C6H5F3N2OS (Pnma): theory against experiment

Volume. Measurements give 11.46 Å³/atom (diffraction). Calculations give 10.56 Å³/atom with r2SCAN+rVV10.